Computed values

At the r²SCAN+rVV10 level, TiPt2Se5Te [#156] shows a bulk modulus K of 38 GPa.

According to MACE-MPA-0 (machine-learned potential), BaCoS2O8 [#148] has a bulk modulus K of 46 GPa.

At the MACE-MPA-0 (machine-learned potential) level, La2HfRh4Ge3 [#115] shows a bulk modulus K of 115 GPa.

According to N12, ordered Cd0.5Zn0.5S [#123] (at the lattice parameters of CdZnSe2) has a bulk modulus K of 40 GPa.

According to PET-OMat-S (machine-learned potential), PdCu2Sn4 [#166] has a bulk modulus K of 79 GPa.

According to PET-MAD-S 1.6+D3(BJ) (machine-learned potential), Sn3PtS8 [P-3m1] has a bulk modulus K of 44 GPa.

At the PET-OMat-S (machine-learned potential) level, elpasolite Cs2KGaF6 shows a bulk modulus K of 32 GPa.

According to HSE06, La4RhCu3 [Pmm2] has a bulk modulus K of 53 GPa.

According to r²SCAN, AgYTe2 [#122] has a bulk modulus K of 37 GPa.

According to r²SCAN+D3(BJ), NbS2 [P63/mmc] (started as P63/mmc) has a bulk modulus K of 52 GPa. When NbS2 (3-layer polytype, R3m) is measured, the bulk modulus is 57 GPa (powder X-ray diffraction in a diamond anvil cell to 14 GPa).

According to PET-MAD-S 1.6+D3(BJ) (machine-learned potential), GaNbF8 [#65] has a bulk modulus K of 41 GPa.

According to PBEsol, NiV2S4 [#12] has a bulk modulus K of 120 GPa.

According to PET-MAD-S 1.6 (machine-learned potential), ordered In0.8Al0.2As0.4Sb0.6 [#44] has a bulk modulus K of 49 GPa.

At the PET-OMat-S (machine-learned potential) level, U2Fe2Ga [P4/mbm] shows a bulk modulus K of 143 GPa.

At the PBEsol level, Pd6Au5In [#10] (at the lattice parameters of Pd6Au5Ag) shows a bulk modulus K of 196 GPa.

According to SevenNet-l3i5 (machine-learned potential), WCrPt2 [#65] (remark: not the ground state) has a bulk modulus K of 284 GPa.

According to PBEsol, TiV2CN2 [#139] has a bulk modulus K of 315 GPa.

According to PET-OMAD-S (machine-learned potential), Ta2SiGe3 [C2] has a bulk modulus K of 165 GPa.

According to PBEsol, Cu9Hg2Ge [#123] (at the lattice parameters of Cu9Zn2Ge) has a bulk modulus K of 228 GPa.

According to EAM (force field), CoTaMo4 [Cmmm] has a bulk modulus K of 214 GPa.

According to HSE06, Ir3Ge [#221] (at the lattice parameters of Ni3Ge) has a bulk modulus K of 932 GPa.

According to PBEsol, half-Heusler ThRhSb has a bulk modulus K of 125 GPa.

According to PBEsol, Fe3Al2Ga [#164] has a bulk modulus K of 192 GPa.

At the MACE-MPA-0 (machine-learned potential) level, Ba3Sc2Cu2O5S2 [#139] shows a bulk modulus K of 82 GPa.

According to PET-OMat-S (machine-learned potential), Pt2NiCo3 [#12] has a bulk modulus K of 185 GPa.

According to PET-OMat-S+D3(BJ) (machine-learned potential), ScAuV2O7 [#5] has a bulk modulus K of 62 GPa.

According to PBEsol, Ti3Mo3CN2 [#157] has a bulk modulus K of 242 GPa.

At the r²SCAN level, Zr2PtIr3Si4 [P-4m2] shows a bulk modulus K of 220 GPa.

According to PET-OMat-S (machine-learned potential), Zr2VSb [#123] has a bulk modulus K of 110 GPa.

At the PET-OMat-S (machine-learned potential) level, Mn5Zn [#65] shows a bulk modulus K of 66 GPa.

According to PBEsol, CdTa2Mo [#123] has a bulk modulus K of 178 GPa.

According to vdW-DF3-opt2, GaBP2 [#160] has a bulk modulus K of 108 GPa.